Computed values

## LuRh3B2 (P6/mmm)
DFT-r2SCAN results
density of states within about 0.2 eV of the Fermi level: 0.378 states/eV per atom

## zinc-blende AlAs, under biaxial strain of -2% in the (001) plane
GW (G0W0@LDA) results
calculated band gap: 1.78 eV
lab value: unstrained AlAs (F-43m): band gap 2.16 eV

## Ga2Al2P3Sb (Pm)
DFT-PBEsol results
mean electron mass: 0.25 electron masses

## Sn2LaTaO6 (R-3)
MACE-MPA-0+D3(BJ) (machine-learned potential) results
lowest optical phonon at the zone centre (negative if imaginary): -70.72 cm⁻¹

## TaNb3O8 (Cmmm), +2% biaxial strain in the (001) plane
DFT-PBEsol results
lattice constant a: 7.090 Å
lattice constant b: 7.101 Å
lattice constant c: 5.681 Å
density: 6.824 g/cm³
mean distance to the nearest neighbour: 2.040 Å
shortest distance from O to its first shell of neighbours: 2.032 Å

## Sr2ZrTiO6 (I4/m)
PET-MAD-S 1.6+D3(BJ) (machine-learned potential) results
volume: 12.8 Å³ per atom

## Lu2GaAlO6 (R3)
DFT-PBEsol results
elastic constant C44: 76.35 GPa
Poisson's ratio (Hill average): 0.311
longitudinal speed of sound in a polycrystal: 6.066 km/s
transverse speed of sound in a polycrystal: 3.175 km/s
elastic Debye temperature: 471.9 K

## TiWZn6 (P4/mmm), under biaxial strain of +1% in the (001) plane
DFT (LDA) results
lattice constant a: 3.812 Å
lattice constant c: 7.543 Å
density: 9.455 g/cm³
mean distance to the nearest neighbour: 2.681 Å
shortest distance from Zn to its first shell of neighbours: 2.680 Å
longest distance from Zn to its first shell of neighbours: 2.695 Å